DFT (PBE) gives K₂TaNbO₆ (#123) (at 5 gigapascals) a cell length a of 3.992 angstrom, a lattice constant c of 7.985 angstrom, a theoretical density of 5.845 g/cm^3, an average nearest-neighbor distance of 2.159 angstrom, a min. K–1NN distance of 2.816 angstrom and a largest K–ligand distance in the first coordination shell of 2.831 angstrom.
PBE0@PBE predicts that SnGeSi2O8 (Pm) has a calculated direct gap Eg,dir of 5.044 eV.
DFT (PBE) predicts that Ba4SbNbS8 (C2/m) (-1.2% uniaxial strain along [010]) has an elastic strain energy of 1.113 meV/atom and a uniaxial stress (tension positive) of -1.131 GPa.
PET-OMAD-S (machine-learned potential) predicts that RbYS₂ (#166) (biaxially strained by -1% in the (11-20) plane) has a frequency of the lowest Γ-point optical mode (negative values denote imaginary frequencies) of 79.29 1/cm.
DFT (PBE) predicts that ZrWO₂ (#174) has a theoretical density of 10.53 g/cm^3, an average nearest-neighbor distance of 2.164 angstrom, a cell length a of 4.950 angstrom, a lattice constant c of 6.848 angstrom and a first-shell ⟨d⟩ at the Zr site of 2.199 angstrom.
hybrid DFT (HSE06) predicts that Ba₂CuTeO₆ (#139) has a net magnetization of 0.10 μB per atom.
DFT (PBE) predicts that WGeSiO₆ (#3) ((010) plane strained biaxially by +1.6%, remaining dimensions unchanged) has a calculated direct gap Eg,dir of 2.923 eV.
SevenNet-0 (machine-learned potential) predicts that LaY₄As₅ (#166) has a B0 of 71 GPa.
DFT (PBE) gives SrCaTa₂O₆ (#123) a frequency of the lowest Γ-point optical mode (negative values denote imaginary frequencies) of -79.10 1/cm.
RPBE gives LiAg2 (P-62m) (-3.6% uniaxial strain along [1-100], other dimensions held) a calculated band gap Eg of 0.00 eV.
DFT (r2SCAN) gives GaAl2As3 (P3m1) (-2% biaxial strain in the (11-20) plane) a cell length a of 3.965 angstrom, a lattice constant c of 19.25 angstrom, a theoretical density of 4.345 g/cm^3, an average nearest-neighbor distance of 2.423 angstrom, a min. Ga–1NN distance of 2.424 angstrom and a largest Ga–ligand distance in the first coordination shell of 2.449 angstrom.
Measurements on YTe (Fm-3m) find a volume of 28.57 Å³/atom (diffraction). PET-MAD-S 1.6 (machine-learned potential) gives rock salt YTe a mean atomic volume of 29.1 Å³ per atom.